Q: What does SevenNet-0 (machine-learned potential) give for V3Sb7 (Im-3m)?
A: The mean atomic volume is 22.4 Å³ per atom.

Q: What does GGA-PBE give for NaBiTe2 (P4/mmm)?
A: The mean atomic volume is 32.3 Å³ per atom.

Q: What does GGA-PBE give for CsCl-type ScPt?
A: The mean atomic volume is 18.0 Å³ per atom.
In the lab, it shows a volume of 17.48 Å³/atom (diffraction).

Task: estimate the GGA-PBEsol result for cubic aluminum phosphide (-1.6% (111) biaxial strain).
Answer: mean atomic volume 20.1 Å³ per atom

Task: estimate the SevenNet-l3i5 (machine-learned potential) result for TiV2NbO8 (Pmmm, #47) (uniaxial [100] strain of -1.6%).
Answer: mean atomic volume 11.0 Å³ per atom

Q: What does PET-OMat-S (machine-learned potential) give for Ti4Pt3NiGe4 (R3m) (+3% biaxial strain in the (0001) plane)?
A: The mean atomic volume is 17.9 Å³ per atom.

Q: What does r²SCAN give for CsAu3Se2 (P-3m1, #164) (-2.25% (10-10) biaxial strain)?
A: The mean atomic volume is 30.9 Å³ per atom.
In experiments on unstrained CsAu3Se2 (P-3m1), the volume is 29.64 Å³/atom (diffraction).

Q: What does LDA+U give for Pb2ZrTiO6 (Pmm2) (+0.5% biaxial strain in the (010) plane)?
A: The mean atomic volume is 13.3 Å³ per atom.

Task: estimate the r²SCAN result for CuPt-ordered InGaP2 (R3m).
Answer: mean atomic volume 23.0 Å³ per atom

Task: estimate the MACE-MPA-0 (machine-learned potential) result for cubic BaZrO3 (Pm-3m) (+1.5% biaxial strain in the (001) plane).
Answer: mean atomic volume 15.8 Å³ per atom
In the lab, unstrained BaZrO3 (Pm-3m) shows a volume of 14.73 Å³/atom (diffraction).

Task: estimate the MACE-MPA-0 (machine-learned potential) result for Na3AgO (Pm-3m) (-2.4% biaxial strain in the (001) plane).
Answer: mean atomic volume 20.2 Å³ per atom

Task: estimate the DFT-LDA result for Mn2Au3Ni3 (P-4m2).
Answer: mean atomic volume 13.1 Å³ per atom

Q: What does PET-OMat-S (machine-learned potential) give for SnSiGe2 (R3m)?
A: The mean atomic volume is 25.8 Å³ per atom.

Task: estimate the LAK result for PbSiGe2 (Pmm2, #25) (uniaxial [100] strain of +1.5%).
Answer: mean atomic volume 28.1 Å³ per atom

Q: What does GGA-PBE give for ordered Hf0.2Zr0.8S2 (R-3m, #166)?
A: The mean atomic volume is 20.4 Å³ per atom.

Task: estimate the r²SCAN result for 4H-zinc sulfide.
Answer: mean atomic volume 19.4 Å³ per atom
When it is measured, the volume is 19.81 Å³/atom (4-layer polytype, diffraction).

Q: What does r²SCAN give for CoPdSbAs (Pmm2, #25)?
A: The mean atomic volume is 17.0 Å³ per atom.

Task: estimate the r²SCAN result for Sr2ZrNbO6 (P4/mmm, #123).
Answer: mean atomic volume 13.7 Å³ per atom

Task: estimate the GGA-PBEsol result for ordered Ti0.75Zr0.25O2 (Pm, #6).
Answer: mean atomic volume 17.5 Å³ per atom

Q: What does PET-MAD-S 1.6 (machine-learned potential) give for InGaSnO5 (P2/m, #10) (-4.5% (001) biaxial strain)?
A: The mean atomic volume is 12.2 Å³ per atom.

Task: estimate the Stillinger-Weber (force field) result for HgZn2S3 (P3m1, #156) (-1% (0001) biaxial strain).
Answer: mean atomic volume 21.3 Å³ per atom

Task: estimate the GGA-PBEsol result for vacancy-ordered double perovskite Cs2TeCl6 (Fm-3m) (-1% biaxial strain in the (001) plane).
Answer: mean atomic volume 31.2 Å³ per atom
In experiments on unstrained Cs2TeCl6 (Fm-3m), the volume is 31.69 Å³/atom (diffraction).

Q: What does PET-MAD-S 1.6 (machine-learned potential) give for rocksalt silver fluoride?
A: The mean atomic volume is 14.9 Å³ per atom.
In experiments on it, the volume is 14.89 Å³/atom (diffraction).

Q: What does GGA-PBE give for Si6CGe5 (P3m1, #156) (-0.8% (0001) biaxial strain)?
A: The mean atomic volume is 19.9 Å³ per atom.

Task: estimate the MACE-MPA-0 (machine-learned potential) result for ScBAs2 (Cm).
Answer: mean atomic volume 17.5 Å³ per atom

Q: What does PBE+D3 give for Se (selenium) (Pm-3m, #221)?
A: The mean atomic volume is 22.3 Å³ per atom.
In the lab, Se (P21/c) shows a volume of 29.25 Å³/atom (150 K, diffraction).

Task: estimate the SevenNet-l3i5+D3(BJ) (machine-learned potential) result for ordered InGa0.5Al0.5O3 (P-6m2, #187) (-1.5% (11-20) biaxial strain).
Answer: mean atomic volume 11.3 Å³ per atom

Task: estimate the rev-vdW-DF2 result for alpha-SnSe (Pnma).
Answer: mean atomic volume 27.2 Å³ per atom
Experiment gives SnSe (Fm-3m) a volume of 27.27 Å³/atom (diffraction).

Task: estimate the GGA-PBEsol result for CrP (chromium phosphide) (I4/mmm, #139).
Answer: mean atomic volume 13.6 Å³ per atom
When CrP (Pnma) is measured, the volume is 12.47 Å³/atom (diffraction).

Q: What does GGA-PBEsol give for Ba2Ag2PBi (P-6m2) (-0.75% biaxial strain in the (11-20) plane)?
A: The mean atomic volume is 28.4 Å³ per atom.

Q: What does GGA-PBE give for Pb2NbTiO6 (P4/mmm, #123)?
A: The mean atomic volume is 13.2 Å³ per atom.

Q: What does GGA-PBEsol give for Ti5Al2C3 MAX phase (uniaxial [1-100] strain of -1%)?
A: The mean atomic volume is 12.8 Å³ per atom.